Computed values

At the vdW-DF-cx level, Li$_4$Ga$_4$SSe$_7$ in P3m1, #156 (remark: doubtful: it includes the strain energy of another functional's geometry) shows an energy of formation of -0.50 eV per atom. According to DFT (r2SCAN), ScInTe$_2$Se in P2/m, #10 has a density of states within about 0.2 eV of the Fermi level of 0.438 states/eV per atom. At the PBE+D3(BJ) level, Hf$_2$ZrSe$_3$Te$_3$ in Cm, #8 (+2% strain along [010], no Poisson relaxation) shows a density of states within about 0.2 eV of the Fermi level of 0.183 states/eV per atom, an energy relative to the unstrained cell of 2.513 meV/atom and a uniaxial stress, positive in tension of 1.563 GPa. According to PET-OMat-S (machine-learned potential), Cu$_2$InAlO$_4$ in P$\bar{6}$m2, #187 (uniaxial strain ∥ [0001]: +2%) has an energy relative to the unstrained cell of 5.184 meV/atom and a uniaxial stress, positive in tension of 6.774 GPa. At the PBE+D3(BJ) level, MoReS$_4$ in Cm, #8 (uniaxial strain ∥ [010]: +2.4%) shows a density of states within about 0.2 eV of the Fermi level of 0.510 states/eV per atom, an energy relative to the unstrained cell of 4.128 meV/atom and a uniaxial stress, positive in tension of 2.828 GPa. At the GLLB-SC level, SiGe$_3$O$_8$ in Immm, #71 ((001) plane strained biaxially by -3%, remaining dimensions unchanged) shows a mean electron mass of 0.35 electron masses. When ScN (Fm-3m) is measured, the bulk modulus is 221 GPa (powder, synchrotron XRD in a diamond anvil cell to 53.9 GPa). According to DFT-PBEsol, cubic scandium mononitride has a bulk modulus of 214 GPa. According to DFT-PBE, KNaFe$_4$As$_4$ in Cmmm, #65 (treated as non-magnetic) has a density of 5.155 g/cm³ and a mean distance to the nearest neighbour of 2.516 Å. In the lab, ScP (Fm-3m) shows a volume of 18.74 Å³/atom (diffraction). According to MACE-MPA-0 (machine-learned potential), rock-salt scandium monophosphide has a volume of 18.7 Å³ per atom. According to DFT (LDA), ScIn$_2$GaO$_6$ in R3, #146 has an elastic constant C33 of 252.7 GPa, an elastic constant C44 of 71.85 GPa, a Poisson's ratio (Hill average) of 0.331, a longitudinal speed of sound in a polycrystal of 6.782 km/s, a transverse speed of sound in a polycrystal of 3.405 km/s and an elastic Debye temperature of 504.5 K. At the DFT-PBEsol level, Pb$_2$TiSnO$_6$ in P4mm, #99 ((110) plane strained biaxially by +3.6%, remaining dimensions unchanged) (remark: doubtful) shows an energy relative to the unstrained cell of 26.57 meV/atom. According to DFT (r2SCAN), ZrTiN$_2$ in P4/mmm, #123 has a density of states within about 0.2 eV of the Fermi level of 0.413 states/eV per atom, a mean Fermi velocity of 7.405 10⁵ m/s and an energy relative to the P-6m2 structure of -67.96 meV/atom. According to rVV10, GeBi$_2$Sb$_2$Te$_7$ in P$\bar{3}$m1, #164 has an energy of formation of -0.16 eV per atom. At the DFT-PBE level, In$_2$Ga$_3$P$_5$ in C2, #5 shows a mean electron mass of 0.07 electron masses. At the DFT-PBE level, WMo$_6$C$_7$ in Cm, #8 shows a density of states within about 0.4 eV of the Fermi level of 0.220 states/eV per atom. According to WC, Nb$_3$Mo$_2$CN$_4$ in Amm2, #38 has a calculated band gap of 0.00 eV. At the optB88-vdW level, TaSi$_2$C$_3$ in P3m1, #156 (biaxial ε$_∥$ = -1.6%, (0001) plane) shows a calculated band gap of 0.00 eV. At the DFT-PBEsol level, NiCo2S4 in Fd-3m (-1.2% biaxial strain in the (110) plane) shows a density of 5.278 g/cm³, a mean distance to the nearest neighbour of 2.148 Å, a shortest distance from S to its first shell of neighbours of 2.124 Å, a longest distance from S to its first shell of neighbours of 2.219 Å and a strain normal to the (110) plane of 1.054 %. At the DFT-PBEsol level, HgCd$_3$S$_3$Se in P3m1, #156 shows an elastic constant C13 of 42.83 GPa, an elastic constant C33 of 90.84 GPa, an elastic constant C44 of 13.67 GPa, a Poisson's ratio (Hill average) of 0.373, a longitudinal speed of sound in a polycrystal of 3.737 km/s and a transverse speed of sound in a polycrystal of 1.680 km/s. According to rev-vdW-DF2, Sn$_2$S$_3$Te in P3m1, #156 (biaxial ε$_∥$ = -2.4%, (0001) plane) has a density of states within about 0.4 eV of the Fermi level of 0.308 states/eV per atom. According to MACE-MPA-0 (machine-learned potential), FeCoAl$_2$As$_2$ in R$\bar{3}$m, #166 has a bulk modulus of 82 GPa. At the r2SCAN+rVV10 level, a sheet of Ti$_2$SSe$_3$ (in the unit cell of Sn$_2$SSe$_3$) shows an electron affinity of 5.37 eV. According to DFT (r2SCAN), Si$_5$Ge$_3$ in P$\bar{4}$3m, #215 has a lowest optical phonon at the zone centre (negative if imaginary) of 111.3 cm⁻¹. According to r2SCAN+D3(BJ)-ATM, InAl$_2$P$_2$Sb in P3m1, #156 has a hole mass (harmonic mean over directions) of 0.251 m_e, a shear modulus (Hill average) of 37.42 GPa, a Young's modulus (Hill average) of 95.40 GPa, an elastic constant C11 of 127.0 GPa and an elastic constant C12 of 44.46 GPa.